First-principles data

According to LDA, CaAs (P6_3/mmc, hexagonal) (NiAs-type starting geometry) has an atomic volume of 24.5 Å³ per atom. In the lab, CaAs (P-62m) shows a volume of 26.39 Å³/atom (diffraction).

At the PBEsol level, Ti2Pt6B (Fm-3m, cubic) shows an atomic volume of 14.4 Å³ per atom.

According to PBEsol, Cr3Al2B2 (Cmmm) (+1% biaxial strain in the (001) plane) (remark: not the ground state) has an atomic volume of 10.6 Å³ per atom.

At the PBEsol level, ZrTa3C4 (C2/m, monoclinic) (under uniaxial strain of +0.8% in the [100] direction) shows an atomic volume of 11.4 Å³ per atom.

At the HSE06 level, Ba2UPbO6 (Fm-3m) shows an atomic volume of 17.9 Å³ per atom.

At the r2SCAN+rVV10 level, GeO (Cmce) shows an atomic volume of 14.6 Å³ per atom.

According to PBEsol, gamma-manganese(II) sulfide (at 1.5 GPa) (remark: not the ground state) has an atomic volume of 20.6 Å³ per atom. Experiment gives MnS (F-43m) at ambient pressure a volume of 21.95 Å³/atom (diffraction).

According to PET-OMAD-S (machine-learned potential), Pb2BeSSe2 (I4mm, tetragonal) has an atomic volume of 23.5 Å³ per atom.

According to HSE06, BaSrPdAg3Ga4 (I2_12_12_1, orthorhombic) (under uniaxial strain of +1.5% in the [001] direction) has an atomic volume of 22.7 Å³ per atom.

At the optB88-vdW level, AuGeSb (F-43m, cubic) shows an atomic volume of 24.9 Å³ per atom.

According to PET-OMAD-S (machine-learned potential), BeMg4Se5 (I-4) has an atomic volume of 24.0 Å³ per atom.

According to PBEsol, LiHg2TlTe4 (C2, monoclinic) has an atomic volume of 33.9 Å³ per atom.